Calculated properties

Q: What does r2SCAN meta-GGA give for ordered Mg0.5Cd0.5Mn2Te3 [P3m1, No. 156] (on the lattice of MgCdZn4Te6)?
A: The total magnetic moment per atom is 1.7 Bohr magnetons per atom.

Task: estimate the MACE-MPA-0 (machine-learned potential) result for Ag4SiGeSe6 [Cm].
Answer: formation energy from the elements -0.2 eV per atom

Q: What does DFT (PBEsol) give for InGa5AlSb7 [R3m]?
A: The K_0 is 50 GPa.

Q: What does r2SCAN meta-GGA give for cubic double perovskite Ba2ScTaO6?
A: The lowest zone-centre optic mode frequency (negative when imaginary) is 112.7 cm⁻¹, the mean high-frequency relative permittivity is 4.552, the long-wavelength index of refraction (isotropic average) is 2.134 and the optical birefringence (extraordinary minus ordinary) is 0.000.

Task: estimate the DFT-LDA result for LiClF2 [P6_3/mmc, No. 194] (remark: without LO-TO splitting).
Answer: highest-frequency Γ mode without LO–TO splitting 648 cm⁻¹

Task: estimate the DFT (PBEsol) result for ScSbSe [I4/mmm].
Answer: V/N 22 Å³ per atom

Q: What does HSE06 hybrid DFT give for WTaS3Se [P3m1]?
A: The computed electronic band gap is 0.0 eV.

Q: What does r2SCAN meta-GGA give for PtNi2Zn [I-4m2, No. 119]?
A: The V/N is 12 Å³ per atom.

Q: What does rVV10 give for HRhS2 [Pmn2_1, No. 31] (+2% biaxial strain in the (010) plane)?
A: The V/N is 17 Å³ per atom.

Task: estimate the r2SCAN meta-GGA result for YN [P6_3/mmc, No. 194] (+4.5% shear strain between [1-100] and [11-20]).
Answer: strain energy E_s 2.316 meV atom⁻¹ and shear component of the stress tensor 0.962 GPa

Task: estimate the RPA@r2SCAN result for SnPtS2Se2 [C2/m, No. 12].
Answer: formation energy from the elements -0.5 eV per atom

Task: estimate the r2SCAN meta-GGA result for beta-SrCN2.
Answer: crystallographic density D_x 3.072 g/cm3, mean nearest-neighbour distance 1.582 Å, lattice parameter a 3.975 Å, c-axis length 15.13 Å and mean Sr-site bond distance (CN = 6) 2.632 Å
Measurements on it find a = 3.973, c = 15.028 Å (293 K, diffraction).

Q: What does rev-vdW-DF2 give for ordered HfZrGe0.5Si0.5 [C2, No. 5]?
A: The computed electronic band gap is 0.0 eV.

Q: What does HSE06 hybrid DFT give for CaSrNF [R3m, No. 160]?
A: The computed lowest direct bandgap is 2.708 eV.

Q: What does optB88-vdW give for ordered In0.25Ga0.75As0.25Sb0.75 [Cm, No. 8] (at 1.5 GPa)?
A: The computed electronic band gap is 0.0 eV.

Q: What does DFT (PBEsol) give for YIrZn [Cmcm] (remark: without LO-TO splitting)?
A: The highest-frequency Γ mode without LO–TO splitting is 212 cm⁻¹.